First-principles data

tetragonal Ga5PAs2Sb2(100) surface (space group #119), 4.1 Å thick layer by DFT-r2SCAN -> computed bandgap 1.10 eV
tetragonal Mg2WPd9 (space group #123), neutral Pd on the W site, 48-atom cell, μi = μi(pure element) by DFT-HSE06 (remark: doubtful: it includes the strain energy of another functional's geometry) -> formation enthalpy 0.23 eV
Na2ScO6I (space group R-3), Br substituting for I, 1 in 4 by DFT-r2SCAN -> unit-cell edge length a 5.452 Å, lattice constant c 13.35 Å, average bond length at the dopant site (6 nearest neighbors) 1.788 Å, relative change in mean atomic volume -1.675 %
BaMg2AgSi (space group I4mm) by DFT-PBEsol -> E_form -0.31 eV per atom
tetragonal V3Al (space group #123), Ta on the vanadium site (9-fold site), doped with 8.33% tantalum by mTASK -> N(E) within ~0.4 eV of EF 0.703 states/eV per atom
monoclinic Cd7SSe2Te4 (space group #8), neutral Cd-site vacancy (site 4 of 7), cell size N_atoms = 28 by DFT-PBEsol (remark: doubtful: the moment doesn't fit the electron count, so bands are partly filled on this k-mesh) -> total spin magnetic moment of the cell 0.636 μB, largest local magnetic moment (spin contribution) 0.122 μB
NdP (space group Fm-3m), (001) surface, 8.7 Å film by DFT-r2SCAN -> largest local magnetic moment (spin contribution) 3.055 μB
tetragonal Ca2Ir3ZnGa4 (space group #115), Cd on the Ga site (site 2 of 3), substituted fraction x = 1/16 by vdW-DF (remark: doubtful: it includes the strain energy of another functional's geometry) -> energy of substitution 1.00 eV
Sc2Pt3CuSi4 (space group P-4m2), neutral Sc-on-Pt antisite (5-fold site), 40-atom cell by DFT-HSE06 -> N(E) within ~0.4 eV of EF 0.337 states/eV per atom
tetragonal ScAgTe2(001) surface (space group #113), 4.6 Å thick layer by DFT-r2SCAN -> specific surface energy 0.17 J m-2
monoclinic HfTiS2Se2 (space group #6), freestanding sheet, 1-layer by DFT-PBEsol -> IP 5.58 eV
rhombohedral CdAlSbSe (space group #160) by PET-OMAD-S (machine-learned potential) -> average volume per atom 28.5 Å³ per atom
trigonal W2Mo4C5Si (space group #156), Sn on the Si site, substituted fraction x = 1/4 by r²SCAN+SOC (remark: doubtful: it includes the strain energy of another functional's geometry) -> energy of substitution 2.17 eV
CrTiZrN3 (space group I4mm), neutral Cr-on-Zr antisite, 30-atom cell by PBEsol+DMFT -> largest persistent d-electron local moment in the paramagnet 2.784 μB, maximum short-time (τ = 0) d-shell moment 3.140 μB
tetragonal Pt4Ni8Al11Ga (space group #139) by DFT-PBEsol -> N(E) within ~0.4 eV of EF 0.405 states/eV per atom
orthorhombic La2Al2Ge(100) surface (space group #63), 8.2 Å thick layer by DFT-PBEsol (remark: doubtful: the cells may differ in a second way, such as a distortion that only some of them made, so their differences needn't come from the stated change) -> specific surface energy 1.10 J m-2
hexagonal Mg3Sc3Pd2Au(10-10) surface (space group #189), 18.7 Å thick layer by HSE12 -> N(E) within ~0.2 eV of EF 0.572 states/eV per atom
orthorhombic TaTi3C4 (space group #65), Sc on the Ti site (site 1 of 2), substituted fraction x = 1/12 by DFT-r2SCAN -> energy of substitution 0.66 eV
monoclinic Sn4S7Te (space group #6), neutral Sn on the S site (site 4 of 7), 24-atom cell, μi = μi(pure element) by rVV10 -> formation enthalpy 0.93 eV
Ti3VC2P2 (space group P3m1), Nb substituting for V, 1 in 4 by r²SCAN+rVV10 -> N(E) within ~0.4 eV of EF 0.422 states/eV per atom
δ-NbNi3 by DFT-r2SCAN -> average volume per atom 12.0 Å³ per atom; vs experiment: volume = 12.44 Å³/atom (diffraction)
tetragonal SrCaMg8Ge6 (space group #139) by DFT-PBEsol -> average volume per atom 22.0 Å³ per atom
rock-salt magnesium selenide (space group #225), Si on the Se site, substituted fraction x = 1/27 by DFT-HSE06 -> total spin magnetic moment of the cell 2 μB, largest local magnetic moment (spin contribution) 0.426 μB
tetragonal Sc5Ir4Pd(110) surface (space group #123), 8.9 Å thick layer by BEEF-vdW -> work function Φ 4.21 eV
triclinic H2InPO5(001) surface (space group #2), 13.0 Å thick layer by DFT-PBEsol -> EA 4.10 eV
tetragonal Nb2MoGa2 (space group #127), neutral O in an interstitial position, cell size N_atoms = 30 by r²SCAN-L -> N(E) within ~0.4 eV of EF 0.454 states/eV per atom
hexagonal TiTaAlN (space group #187) by r²SCAN+SOC (remark: doubtful: it includes the strain energy of another functional's geometry) -> E_form -1.04 eV per atom
tetragonal Zr3Pd2In (space group #123), neutral Pd-site vacancy, cell size N_atoms = 24 by DFT-PBEsol -> N(E) within ~0.4 eV of EF 0.956 states/eV per atom
monoclinic Zr4Pd4SnGeSi2 (space group #6) by DFT-HSE06 -> average volume per atom 19.3 Å³ per atom
Y6RhTe2 (space group P31m), Cl substituting for Te, 1 in 6 by DFT-PBEsol (remark: doubtful: this method may have relaxed the cell to another structure than the given one) -> N(E) within ~0.4 eV of EF 1.007 states/eV per atom
monoclinic CaBiS2Br (space group #12) by DFT-PBEsol -> E_form -1.30 eV per atom
tetragonal SrMgPdGe2 (space group #119) by WC -> N(E) within ~0.4 eV of EF 0.367 states/eV per atom